{"compound": "Ca3SiO", "space_group": "Pm-3m", "method": "HSE12s", "calculated band gap [eV]": 0.46, "expt.": "Ca3SiO (Pnma): band gap 0.87 eV (powder, diffuse reflectance)"}
{"compound": "InGa2AlP4", "space_group": "P3m1", "method": "r²SCAN+SOC", "remark": "doubtful: it includes the strain energy of another functional's geometry", "formation energy [eV/atom]": -0.51}
{"compound": "NbCoGe(0 0 1) surface", "space_group": "Pnma", "system": "14.2 Å film", "method": "r2SCAN", "workfunction [eV]": 4.02}
{"compound": "YScAl2", "space_group": "P4/mmm", "method": "vdW-DF-cx", "density of electronic states g(E) within roughly 0.4 eV on either side of the Fermi level [states/eV per atom]": 0.486, "polycrystalline shear modulus in the Voigt-Reuss-Hill approximation [GPa]": 37.13, "VRH-averaged elastic modulus E [GPa]": 94.89, "Poisson's ratio νH in the Hill approximation": 0.278, "polycrystalline longitudinal sound velocity [km/s]": 5.706, "transverse acoustic velocity vT in polycrystalline form [km/s]": 3.165}
{"compound": "AgZnPS4(1 0 0) surface", "space_group": "I-4", "system": "5.7 Å film", "method": "PBEsol", "IP [eV]": 6.14}
{"compound": "In4AlN2As3", "space_group": "R3m", "system": "(11-20) surface, 5.9 Å film", "method": "r2SCAN", "IP [eV]": 5.12}
{"compound": "K2CuNbSe4(0 1 0) surface", "space_group": "Fddd", "system": "13.4 Å film", "method": "HISS", "calculated band gap [eV]": 2.44}
{"compound": "Mn2Ga3", "space_group": "P4/m", "system": "Sn substituting for Ga (next to 8 Ga and 4 Mn), 1 in 18", "method": "PET-OMat-S (machine-learned potential)", "substitution energy E_sub [eV]": 1.13}
{"compound": "zirconium tetrafluoride (ZrF4)", "space_group": "I4_1/amd", "system": "hafnium atom occupying a zirconium lattice site, 1 in 8", "method": "HSE06", "remark": "doubtful", "substitution energy E_sub [eV]": -0.10}
{"compound": "Pd7CuP2", "space_group": "Fmmm", "system": "Fe substituting for Pd (12-fold site), 1 in 21", "method": "r2SCAN", "density of electronic states g(E) within roughly 0.4 eV on either side of the Fermi level [states/eV per atom]": 0.493, "spin polarization near the Fermi level [%]": -9.51, "net spin magnetic moment per cell [μ_B]": 3.397, "largest local magnetic moment (spin contribution) [μ_B]": 3.358}
{"compound": "W2Mo2NbCrC6", "space_group": "Cm", "method": "LDA", "remark": "doubtful: it includes the strain energy of another functional's geometry", "formation energy [eV/atom]": -0.16}
{"compound": "Sc3CoAl3Sn2", "space_group": "P31m", "method": "r2SCAN", "lattice parameter a [Å]": 6.959, "lattice parameter c [Å]": 4.065}
{"compound": "PdAl3", "space_group": "Pnma", "method": "PBEsol", "volume per atom [Å^3/atom]": 16.1}
{"compound": "Sr2Ga2Ge", "space_group": "C2/m", "method": "PBEsol", "calculated band gap [eV]": 0.00}
{"compound": "YScIr6B", "space_group": "F-43m", "method": "TM", "volume per atom [Å^3/atom]": 14.7}
{"compound": "La5NS4(1 1 0) surface", "space_group": "I4/mmm", "system": "8.6 Å film", "method": "HSE06", "calculated band gap [eV]": 0.00}
{"compound": "In2Ga4N5As", "space_group": "P3", "system": "neutral gallium vacancy (4-fold site), 36-atom cell, from the pure elements", "method": "r²SCAN+D3(BJ)", "defect formation energy [eV]": 7.66}
{"compound": "La2Sn5", "space_group": "P2/m", "system": "hafnium atom occupying a lanthanum lattice site (12-fold site), 1 in 8", "method": "PBEsol", "substitution energy E_sub [eV]": 2.35}
{"compound": "HfZr2N", "space_group": "Cmc21", "method": "r2SCAN", "volume per atom [Å^3/atom]": 17.9}
{"compound": "3R β-CuCNS", "space_group": "R3m", "system": "V substituting for Cu, 25% V", "method": "HSE12s", "net spin magnetic moment per cell [μ_B]": 4, "largest local magnetic moment (spin contribution) [μ_B]": 2.946}
{"compound": "CoNiSi", "space_group": "Pnma", "system": "(110) surface, 7.3 Å film", "method": "HSE03", "total magnetic moment per atom [μ_B/atom]": 0.59}
{"compound": "RbK5P2", "space_group": "P3m1", "method": "r²SCAN+D3(BJ)-ATM", "calculated minimum vertical band gap [eV]": 0.714}
{"compound": "CaAuIn(1 0 0) surface", "space_group": "Pnma", "system": "3.6 Å film", "method": "r2SCAN", "surface energy [J m-2]": 0.82}
{"compound": "Hf2ZrTiS8", "space_group": "P3m1", "system": "neutral sulfur vacancy (site 6 of 8), 36-atom cell, from the pure elements", "method": "vdW-DF-C09", "remark": "doubtful: it includes the strain energy of another functional's geometry", "defect formation energy [eV]": 2.15}